Calculated properties

According to r²SCAN, Li2GeO3 (C2/m) has a volume of 8 Å³/atom. Experimentally, Li2GeO3 (Cmc21) has a volume of 10.66 Å³/atom (diffraction).
According to r²SCAN, BaGaSnH (No. 160) has a volume of 25 Å³/atom.
At the r2SCAN+rVV10 level, tungsten(VI) oxytetrafluoride (No. 79) shows a volume of 13 Å³/atom. When WOF4 (C2/m) is measured, the volume is 14.86 Å³/atom (diffraction).
According to r²SCAN, Nb5C4N (No. 12) has a volume of 11 Å³/atom.
At the r²SCAN level, Sc3AlH (No. 221) shows a volume of 17 Å³/atom.
At the r²SCAN level, LiHg2InTe4 (No. 82) shows a volume of 34 Å³/atom.
At the r2SCAN+U level, sodium cuprate(III) (No. 63) shows a volume of 11 Å³/atom. In the lab, NaCuO2 (C2/m) shows a volume of 11.44 Å³/atom (diffraction).
According to r²SCAN, ScPt2Be3 (No. 191) has a volume of 13 Å³/atom.